{"compound": "AuIn4", "space_group": "I4/mmm", "method": "r²SCAN+SOC", "DOS within ~0.4 eV of EF [states/eV per atom]": 0.397}
{"compound": "rhombohedral lithium chloride", "space_group": "R-3m", "system": "sulfur substitutional on chlorine, 12.5% S doping, +1% biaxial strain in the (111) plane", "method": "DFT-PBEsol", "lattice constant a [Å]": 3.614, "avg. dopant–NN distance (6 neighbors) [Å]": 2.546}
{"compound": "RbCuTe", "space_group": "P4/nmm", "method": "DFT-PBE", "lattice constant a [Å]": 4.722, "lattice parameter c [Å]": 8.135, "ρ_calc [g/cm³]": 5.064, "average nearest-neighbor distance [Å]": 3.028, "shortest nearest-neighbor distance [Å]": 2.757}
{"compound": "rhombohedral Al2CS", "space_group": "R-3m", "method": "DFT-PBEsol", "remark": "doubtful", "DOS within ~0.2 eV of EF [states/eV per atom]": 0.042}
{"compound": "ω-hafnium", "system": "(0001) face, 10.1 Å thick layer", "method": "DFT-PBE", "DOS within ~0.2 eV of EF [states/eV per atom]": 0.781}
{"compound": "MgZn3O4", "space_group": "Pm", "method": "DFT-r2SCAN", "calculated bandgap energy [eV]": 1.74, "measured": "MgZn3O4 (alloy, P63mc): band gap = 3.83 eV (film, optical absorption)"}
{"compound": "WSiC2", "space_group": "R3m", "method": "SCAN", "DOS within ~0.4 eV of EF [states/eV per atom]": 0.369}
{"compound": "3C-silicon carbide", "system": "boron substitutional on silicon, 1-in-16 replacement", "method": "DFT-PBE", "substitution energy E_sub [eV]": 2.33}
{"compound": "orthorhombic ordered Ba0.5Sr0.5Hf0.5Ti0.5O3", "space_group": "Pmmm", "method": "SCAN", "remark": "doubtful: it includes the strain energy of another functional's geometry", "BaSrHf2O6–BaSrTi2O6 mixing energy (Cmmm endmembers as reference) [meV per atom]": 9.196}
{"compound": "B1 zirconium carbide", "system": "tungsten substitutional on zirconium, 1-in-16 replacement", "method": "DFT-PBEsol", "DOS within ~0.4 eV of EF [states/eV per atom]": 0.205}
{"compound": "trigonal ordered WS0.5Se1.5", "space_group": "P3m1", "system": "neutral selenium vacancy (site 1 of 3), supercell size: 24 atoms", "method": "PBE+D3(BJ)", "mean outward displacement of first-shell atoms from the defect site [Å]": -0.076, "maximum change in position of a host atom [Å]": 0.095}
{"compound": "trigonal Cu6BrCl5", "space_group": "P31m", "method": "PET-OMAD-S (machine-learned potential)", "formation energy [eV per atom]": -0.39}
{"compound": "chalcopyrite copper gallium sulfide", "method": "PET-MAD-S 1.6+D3(BJ) (machine-learned potential)", "V/N [Å³ per atom]": 18.3, "measured": "volume = 18.75 Å³/atom (diffraction)"}
{"compound": "tetragonal ordered Zr0.5Ti0.5O2", "space_group": "I41/amd", "method": "DFT-PBE", "average high-frequency dielectric constant": 5.192}
{"compound": "AgCu3O2", "system": "(0001) film, about 12 Å thick (on the ordered crystal's own axes), with S for the outermost O", "method": "DFT (LDA)", "ionization potential (IP) [eV]": 5.38}
{"compound": "TaNbN2", "space_group": "P-6m2", "system": "Hf substituting for Ta, 1 in 9", "method": "DFT-PBE", "DOS within ~0.4 eV of EF [states/eV per atom]": 0.227}